DFT results

Crystal	Symmetry	Theory	E_f [eV per atom]	experiment
Cu2Ni3O5	R-3m	DFT-r2SCAN	-0.93	-
CsRb2BiF6	R3	DFT-r2SCAN	-2.83	-
MnRuAs	P4/nmm	DFT-r2SCAN	-0.35	-
MgMnS2	Pnnm	r2SCAN+rVV10	-1.36	-
EuOCl	Pmmn	DFT-PBE	-2.55	EuOCl (P4/nmm): formation enthalpy -903.4 kJ/mol (solution calorimetry in 1.000 N HCl)
AuRhO2	R-3m	DFT-r2SCAN	-0.66	-
Ca2MoN3	C2/m	DFT-PBE	-0.86	-
Ti2Al	P63/mmc	DFT-PBEsol	-0.30	-